Simulation summary

With HSE06 with spin-orbit coupling, we obtain for hexagonal BaHI (space group P-6m2) a spin splitting at the conduction edge in HSE06 of 0.000 meV, a band gap with spin-orbit coupling in HSE06 of 3.95 eV, a spin splitting at the valence edge in HSE06 of 0.000 meV, a Rashba coefficient of the conduction edge in HSE06 of 0.00 eV Å, a Rashba coefficient of the valence edge in HSE06 of 0.00 eV Å and an excess of the least direct gap over the band gap with spin-orbit coupling in HSE06 of 0.62 eV.
With HSE06 with spin-orbit coupling, we obtain for BaAg2SnS4 (space group I222) a spin splitting at the conduction edge in HSE06 of 0.000 meV, a band gap with spin-orbit coupling in HSE06 of 1.39 eV, a spin splitting at the valence edge in HSE06 of 0.000 meV, a Rashba coefficient of the conduction edge in HSE06 of 0.01 eV Å, a Rashba coefficient of the valence edge in HSE06 of 0.04 eV Å and an excess of the least direct gap over the band gap with spin-orbit coupling in HSE06 of 0.55 eV. Measurements on it find a band gap of 1.77 eV (powder, UV-Vis-NIR diffuse reflectance).
With HSE06 with spin-orbit coupling, we obtain for RbTaO3 (space group R3m) a spin splitting at the conduction edge in HSE06 of 3 meV, a split-off energy of the conduction edge in HSE06 of 0.393 eV, a band gap with spin-orbit coupling in HSE06 of 3.78 eV, a spin splitting at the valence edge in HSE06 of 0.000 meV, a Rashba coefficient of the conduction edge in HSE06 of 0.16 eV Å and a Rashba coefficient of the valence edge in HSE06 of 0.03 eV Å.
With HSE06 with spin-orbit coupling, we obtain for antifluorite Li2Te a spin splitting at the conduction edge in HSE06 of 0.000 meV, a band gap with spin-orbit coupling in HSE06 of 2.89 eV, a spin splitting at the valence edge in HSE06 of 0.000 meV, a split-off energy of the valence edge in HSE06 of 0.914 eV, a Rashba coefficient of the conduction edge in HSE06 of 0.00 eV Å and a Rashba coefficient of the valence edge in HSE06 of 0.00 eV Å.